{"formula": "Li4CaSb2", "sg": "R-3m", "xc": "r2SCAN+rVV10", "volume per atom [Å3/atom]": 21.6}
{"formula": "antiperovskite Ba3SnO", "sg": "Pm-3m", "xc": "MACE-MPA-0 (machine-learned potential)", "volume per atom [Å3/atom]": 33.2, "observed": "volume 32.34 Å³/atom (diffraction)"}
{"formula": "ZnIn2HfO6", "sg": "R3", "xc": "rMS-RPBEl", "volume per atom [Å3/atom]": 12.5}
{"formula": "monoclinic ordered Ba₀.₇₅Ca₀.₂₅PAs", "sg": "Cm, monoclinic", "xc": "MACE-MPA-0 (machine-learned potential)", "remark": "doubtful: it relaxed to a cell whose proportions differ from the given one's by over 8%", "volume per atom [Å3/atom]": 26.9}
{"formula": "CsAuC2", "sg": "P42/mmc", "xc": "GGA-PBEsol", "volume per atom [Å3/atom]": 29.1}
{"formula": "tetragonal ordered ZnGe₀.₅Si₀.₅N₂", "sg": "I4̄, tetragonal", "case": "biaxial ε_∥ = -1%, (001) plane", "xc": "r²SCAN", "volume per atom [Å3/atom]": 10.7}
{"formula": "SrHfPtAs2", "sg": "I-4m2", "xc": "r²SCAN", "volume per atom [Å3/atom]": 22.8}
{"formula": "orthorhombic Cs₂AgAs", "sg": "Cmcm, orthorhombic", "xc": "SevenNet-0 (machine-learned potential)", "volume per atom [Å3/atom]": 38.5}